compound; space group; functional; result; measured
Ga2 Hf3; Cmmm, no. 65; r²SCAN; "calculated density 11.60 g/cm^3; E_hull (compound itself excluded from the hull) 167 meV atom⁻¹; atomisation energy per atom 5.32 eV/atom; N(EF) 0.87 per eV per atom"; -
Cu1 F5 Ni1; C2, no. 5; r²SCAN+U; "maximum local moment m_max 1.65 μB; magnetization 0.00 T"; -
AuCu3-type YSn3; -; GGA-PBE; formation enthalpy -0.43 eV/atom; formation enthalpy = -209.2 kJ/mol, or -0.5421 eV/atom (calorimetry)
Cr1 O6 Te1 Yb1; P-31c, no. 163; r²SCAN+U; total magnetic moment per atom 0.00 μB/atom; -
Bi1 F5 Hf2 O3; Cm, no. 8; HSE06; average volume per atom 12.8 Å³/atom; -
La3 Pd4 Zn4; Immm, no. 71; r²SCAN; "calculated density 8.14 g/cm^3; E_hull (compound itself excluded from the hull) -11 meV atom⁻¹; atomisation energy per atom 3.82 eV/atom; N(EF) 0.49 per eV per atom"; -
As4 La1 Ru4 Sr1; C2/m, no. 12; r²SCAN; average volume per atom 19.4 Å³/atom; -
ZnFeCrO4; P-4m2; r²SCAN; total magnetic moment per atom 0.00 μB/atom; -